DFT results

ZrPt3Si3Ge (Pm), at 8 GPa | DFT-PBE | volume per atom 15.5 Å3/atom
reidite (ZrSiO4), -0.5% equibiaxial strain in (001) | rigid-ion Morse (force field) | volume per atom 9.9 Å3/atom; vs measured: unstrained ZrSiO4 (I41/a): volume = 10.09 Å³/atom (diffraction)
Al8BC5 (#166), -1.6% strain applied along the [0001] axis | PET-OMat-S (machine-learned potential) | volume per atom 11.9 Å3/atom
TiVWGe6 (#3), +2.4% strain applied along the [010] axis | MACE-MPA-0 (machine-learned potential) | volume per atom 15.5 Å3/atom
In2AlAs3 (P3m1) | optB86b-vdW | volume per atom 26.9 Å3/atom
BiInSb2Te6 (#160), pressure: 0.5 GPa | PBE+D3(BJ) | volume per atom 31.3 Å3/atom
GdNi2Si3 (#139) | PBE+U | volume per atom 15.5 Å3/atom
YScAlN3 (#6) | MACE-MPA-0 (machine-learned potential) | volume per atom 11.8 Å3/atom
BiCoO2S (#99) | MACE-MPA-0 (machine-learned potential) | volume per atom 16.0 Å3/atom
ordered InSe0.5S0.5 (#164) | r²SCAN+D3(BJ) | volume per atom 27.9 Å3/atom
ordered Cd2Sn0.25Si0.25Ge0.5 (#139) | DFT (LDA) | volume per atom 22.3 Å3/atom
4H-Ge, +1% equibiaxial strain in (0001) | PW91 | volume per atom 24.5 Å3/atom; vs measured: unstrained Ge (Fd-3m): volume = 22.63 Å³/atom (298 K, diffraction)
GdAg2Si2 (#139) | DFT-PBEsol | volume per atom 18.0 Å3/atom
ordered Ga0.75Al0.25Sb (#160) | r²SCAN+D3(BJ) | volume per atom 28.6 Å3/atom
NbW (Cmme) | MACE-MPA-0 (machine-learned potential) | volume per atom 17.1 Å3/atom
ordered Sn0.5Ge0.5S (#160) | PET-OMAD-S (machine-learned potential) | volume per atom 21.4 Å3/atom